r²SCAN-L run on orthorhombic SnCd3SeTe3 in Amm2, #38 finished: mean atomic volume = 33.1 Å³ per atom
HSE06+D3(BJ) run on ZrSeTe in P21/m (remark: doubtful: it includes the strain energy of another functional's geometry) finished: relative energy E_rel (reference: P1 structure) = 4.73 meV/atom
r²SCAN-L run on orthorhombic Na2ThF6 in Immm, #71 finished: mean atomic volume = 14.2 Å³ per atom
PBEsol run on PbBi2S4 in Cmcm finished: mean atomic volume = 25.4 Å³ per atom [measured: PbBi2S4 (Pnma): volume = 24.86 Å³/atom (diffraction)]
rev-vdW-DF2 run on ZnTe in P-3m1 finished: a-axis length = 4.296 Å, c-axis lattice parameter = 7.140 Å, volumetric mass density = 5.615 g/cc, ⟨dNN⟩ = 2.668 Å [measured: ZnTe (F-43m): density = 5.54 g/cm³ (286 K)]
PBEsol+DMFT run on monoclinic FeCo3Pt in P21/m, #11 finished: largest persistent d-electron local moment in the paramagnet = 2.402 Bohr magnetons, largest instantaneous d-electron local moment = 2.704 Bohr magnetons
vdW-DF2 run on ilmenite NiTiO3 in R-3 finished: magnetic moment per atom = 0.40 μB per atom [measured: saturation moment per atom = 0.446 μB (in a saturating field, 1.5 K, pulsed-field magnetisation)]
HSE06 run on MnPtAl in P63/mmc (remark: doubtful: it includes the strain energy of another functional's geometry) finished: ΔEf = -0.90 eV atom⁻¹
r²SCAN run on CsNaOsO4 in I-4, +2% uniaxial strain along [001] finished: mean atomic volume = 23.4 Å³ per atom
PET-MAD-S 1.6 (machine-learned potential) run on rhombohedral In5GaAlN7 in R3m, #160 (remark: without LO-TO splitting) finished: maximum zone-center phonon frequency (no LO-TO splitting) = 616 cm^-1
PBEsol run on tetragonal Ni2AuZn in P4/mmm, #123, 7.5 GPa finished: magnetic moment per atom = 0.12 μB per atom
HSE06 run on cubic Re3Ge in Pm-3n, #223 finished: lowest ω_opt(Γ) (< 0 if imaginary) = -71.30 cm^-1